Simulation summary

* rhombohedral B4C: r2SCANh optical dielectric constant 7.42
* rhombohedral Bi in R-3m: vdW-DF3-opt2, Reuss's bound, as under hydrostatic pressure B_0 33 GPa; vs expt.: bulk modulus 31.3 GPa (293 K)
* B1 LiH: BEEF-vdW, with its ensemble's spread E_form -0.43 eV atom⁻¹; vs expt.: formation enthalpy -21.6 kcal/mol (298 K, calorimetry)
* Rb2CuVS4 in Fddd, on the r2SCAN+rVV10 structure: HSE theoretical VBM–CBM gap 2.33 eV
* LiOH in #129: revPBE (remark: it relaxed far from the starting structure) volume 12.1 Å3/atom; vs expt.: volume 9.08 Å³/atom (diffraction)
* full-Heusler Mn2VGa: RPBE volume 12.6 Å3/atom; vs expt.: volume 14.15 Å³/atom (diffraction)
* Bi2Mo3O12 in #14: HSE06+D3 (remark: D3 may have made this false; of the electrons alone, at long wavelengths) refraction index 2.17, Δn 0.128
* Na2Ti3O7 in #11: PBE0 (remark: without LO-TO splitting) ω_max(Γ) 936 1/cm
* YLF (LiYF4): revPBE volume 12.8 Å3/atom; vs expt.: volume 11.93 Å³/atom (diffraction)
* malayaite (CaSnSiO5): r²SCAN low-frequency dielectric constant 17.8; vs expt.: static permittivity 11.4 (polycrystal, microwave dielectric measurement)
* NiCr2O4 in #227: r2SCAN+D3 (remark: D3 may have made this false) volume 10.2 Å3/atom; vs expt.: volume 10.24 Å³/atom (302 K, diffraction)
* hcp Ru in #194: BEEF-vdW lattice parameter a 2.730 angstrom, lattice constant c 4.309 angstrom; vs expt.: a = 2.7, c = 4.27 Å
* gamma-CuBr, at the r2SCAN geometry: HSE theoretical VBM–CBM gap 2.20 eV; vs expt.: band gap 2.94 eV (cubic, 293 K)
* Na2Ti6O13 in C2/m: HSE06+D3 E_form -3.03 eV atom⁻¹; vs expt.: formation enthalpy -6320 kJ/mol (powder, 298.15 K, hydrofluoric acid solution calorimetry)
* yttrium iron garnet (Y3Fe5O12), at the r2SCAN geometry: HSE (remark: on the structure from r²SCAN) optical dielectric constant 4.60; vs expt.: electronic permittivity 4.84 (garnet)
* Bi12GeO20 in #197: HSE isotropic shear modulus 28.9 GPa, effective isotropic Young modulus Y 74.2 GPa, isotropic transverse contraction ratio 0.283, stiffness matrix element C11 119 GPa, stiffness matrix element C12 26.1 GPa, stiffness matrix element C13 26.1 GPa; vs expt.: shear modulus 32 GPa, Young's modulus 82 GPa, Poisson's ratio 0.216 (cubic, single crystal, 295 K, Hill average of single-crystal constants, adiabatic, resonance), C11 126 GPa, C12 30.5 GPa (point group 23, single crystal)
* Cr3B4 in #71: rev-vdW-DF2 net spin moment 0.00 μB per atom
* B2 CoAl: HSE06+D3 isotropic shear modulus 149 GPa, effective isotropic Young modulus Y 329 GPa, isotropic transverse contraction ratio 0.103, stiffness matrix element C11 302 GPa, stiffness matrix element C12 56.6 GPa, stiffness matrix element C13 56.6 GPa; vs expt.: Young's modulus 294 GPa (B2)
* NdN in Fm-3m: optB88-vdW lattice parameter a 5.157 angstrom; vs expt.: a = 5.14 Å (NaCl type, structure type probable)
* ScAu2 in I4/mmm: r2SCAN+rVV10, corrected for spin-orbit coupling E_form -0.89 eV atom⁻¹; vs expt.: formation enthalpy -250.2 kJ/mol, or -0.8644 eV/atom (high-temperature direct synthesis calorimetry)
* rock-salt CaSe in Fm-3m: PBEsol, Reuss's bound at 300 K, on the crystal relaxed again in that B_0 50 GPa; vs expt.: bulk modulus 52 GPa (298 K, isothermal)
* hexagonal close-packed Lu: r2SCANh isotropic shear modulus 40.1 GPa, effective isotropic Young modulus Y 94.8 GPa, isotropic transverse contraction ratio 0.183, stiffness matrix element C11 104 GPa, stiffness matrix element C12 34.4 GPa, stiffness matrix element C13 12.8 GPa; vs expt.: shear modulus 27.2 GPa (hcp), Young's modulus 68.4 GPa (hcp, 300 K), Poisson's ratio 0.261 (hcp, 300 K), C11 86.2 GPa (single crystal), C12 32 GPa (hcp, single crystal, 300 K, adiabatic), C13 28 GPa (hcp, single crystal, 300 K)
* Cs3Bi2Br9 perovskite: r2SCAN+D4 volume 38.8 Å3/atom; vs expt.: volume 38.79 Å³/atom (diffraction)
* rock-salt AgCl in #225: PET-MAD (a learned potential that was trained on r2SCAN), at its own relaxed structure and not DFT's volume 21.4 Å3/atom; vs expt.: volume 21.33 Å³/atom (diffraction)